Simulation summary

| Formula | Symmetry | System | expt. | Method | Remark | Result |
|---|---|---|---|---|---|---|
| Na2HgO2 | I4/mmm | - | - | r²SCAN+rVV10, averaged at 300 K | - | avg. m_h* 2.99 m₀ |
| Na2Sr2PbO5 | P-1 | - | - | r²SCAN, from the elastic constants | - | longitudinal sound velocity v_l (polycrystalline average) 5.01 km s⁻¹; S-wave velocity V_S of the polycrystalline aggregate 2.90 km s⁻¹; Debye temperature θ_D calculated from elastic constants 390 K |
| ordered LiMg₀.₅Zn₀.₅Sb | I-42d | - | - | r²SCAN, averaged at 300 K | - | avg. m_h* 0.37 m₀ |
| LiTiPtIn | F-43m | - | - | r²SCAN, of the electrons alone, at long wavelengths | - | optical refractive index 4.460; refractive index anisotropy (Δn) 0.000 |
| Sc₃Al₂C₂O₂N | R-3m | - | - | r2SCAN | - | net spin moment 0.00 Bohr magnetons per atom |
| antiperovskite Ca₃BiN | - | - | - | PBEsol | - | heat of formation -1.11 eV/atom |
| delafossite AgLuO2 | R-3m | - | - | r²SCAN+rVV10 | - | decomposition energy (negative if stable) 9 meV atom⁻¹ |
| Cu₃PoS₃Cl | R3m | - | - | HSE06 | - | volume 21.0 Å³ per atom |
| KLaTe₂ | R-3m | - | - | r²SCAN+rVV10 | - | lowest Γ-point optical vibrational wavenumber 89 cm-1; highest Γ-point phonon frequency without LO–TO splitting 150 cm-1 |
| SbOBr | Pnma | - | - | r²SCAN+D4 | - | mass per unit volume 4.64 g cm⁻³; decomposition energy (negative if stable) 29 meV atom⁻¹ |
| KTl₂Bi | Fm-3m | - | - | r2SCAN | - | volume 33.1 Å³ per atom |
| CsMgCl₃ | P6₃/mmc | - | - | r²SCAN+rVV10 | - | highest Γ-point phonon frequency without LO–TO splitting 389 cm-1; Raman shift of the strongest line from 120 to 400 cm⁻¹ 257 cm-1; differential Raman cross-section per unit volume of the most intense peak between 120 and 400 cm⁻¹ 49.8 10⁻⁹ per cm and steradian; total Raman dS/dΩ (non-LO modes, 120–400 cm⁻¹) 78.2 10⁻⁹ per cm and steradian; integrated intensity of the strongest Raman peak between 120 and 400 cm⁻¹ relative to the whole spectrum 55 % |
| ScNiGa₃ | Pm-3m | - | - | r2SCAN | - | mass per unit volume 5.89 g cm⁻³; cohesive energy (E_coh) 3.63 eV/atom; D(E_F) 0.506 per eV per atom |
| Ho₃Ru₂Ge₃ | Cmcm | - | - | r²SCAN+rVV10 | - | ħω_p (max) 2.79 eV; ratio of the largest to the intermediate principal plasma frequency 1.5 |
| LiAlS₂ | Pna2₁ | - | - | r2SCAN | - | net spin moment 0.00 Bohr magnetons per atom |
| NaCa₂AgSb₂ | Pmc2₁ | - | - | HSE06 | - | calculated band gap E_g 0.89 eV |
| Ba₄CdGe₆ | P-6m2 | - | - | PBE | - | heat of formation -0.52 eV/atom |
| Al₂TaO₄(PO₄) | I-4 | - | - | r²SCAN+rVV10 | - | mass per unit volume 2.93 g cm⁻³; cohesive energy (E_coh) 6.46 eV/atom |
| Hf₂S₃ | R3m | - | - | r2SCAN | - | mass per unit volume 7.27 g cm⁻³; decomposition energy (negative if stable) 156 meV atom⁻¹; cohesive energy (E_coh) 5.93 eV/atom; D(E_F) 0.31 per eV per atom |
| Zr₃Ru₃SiP₂ | P-62m | - | - | PBEsol | - | mass per unit volume 8.14 g cm⁻³; D(E_F) 0.52 per eV per atom |
| AuCl | P4₂/ncm | start: r²SCAN | - | G0W0@r²SCAN | - | minimum over k of E_c(k) − E_v(k) in r2SCAN-based G0W0 3.32 eV; E_g,dir − E_g (G0W0 on r2SCAN) 0.00 eV |
| Sn₃O₄ | P2₁/c | - | - | r²SCAN+rVV10 with independent particles and HSE06's gap | - | independent-particle electronic dielectric constant 5.46; polarization-dependent absorption edge shift 0.50 eV; theoretical maximum solar cell efficiency for a film 500 nm thick 6.0 %; linear absorption coefficient at a wavelength of 589 nm 0.00 per μm |
| InNbO4 | P2/c | - | - | an independent-particle absorption spectrum (r²SCAN, shifted to G0W0's gap) | - | Abbe no. 30.8; polarization-dependent absorption edge shift 0.11 eV; theoretical maximum solar cell efficiency for a film 500 nm thick 0.0 %; linear absorption coefficient at a wavelength of 315 nm 0.00 per μm; double refraction for 315 nm light 0.122; refractive index n (λ = 315 nm) 2.36 |
| Na3SBr | Pm-3m | - | - | r2SCAN | - | volume 28.4 Å³ per atom |
| TbSc₄S₅ | R-3m | - | - | anisotropic Eliashberg theory in PBEsol | - | anisotropic Eliashberg T_c 5.7 K |
| KBeNbO₄ | Pna2₁ | - | - | r2SCAN | - | heat of formation -2.72 eV/atom |
| ZnGe2P2Se2 | Pm | - | - | optB86b-vdW | - | calculated band gap E_g 0.00 eV |
| AuPbBi | I4mm | - | - | r²SCAN+rVV10 | - | mass per unit volume 13.08 g cm⁻³; decomposition energy (negative if stable) 82 meV atom⁻¹; cohesive energy (E_coh) 3.12 eV/atom; D(E_F) 0.37 per eV per atom |
| Sc₄Zr₄Pt₇Cu | P4/mmm | wavelength: 633, thickness: 10 | - | PBEsol, for the best-conducting or the mean polarisation | above a zero of ε1 at 2.62 eV that is too damped to count | lowest plasmon resonance energy (max-conductivity or avg. polarization) 12.76 eV |
| NaMgPO₄ | P2₁ | - | NaMgPO4 (P212121): volume 10.93 Å³/atom (293 K, diffraction) | r²SCAN+rVV10 | - | volume 12.9 Å³ per atom |
| Föppl-structure Li₂O₂ | - | - | optical gap 3.0 eV (powder, 295 K, UV/Vis diffuse reflectance) | HSE06 | - | calculated band gap E_g 4.44 eV |
| tetragonal Sr₂NiWO₆ | - | - | volume 12.22 Å³/atom (diffraction) | r2SCAN | - | volume 12.2 Å³ per atom |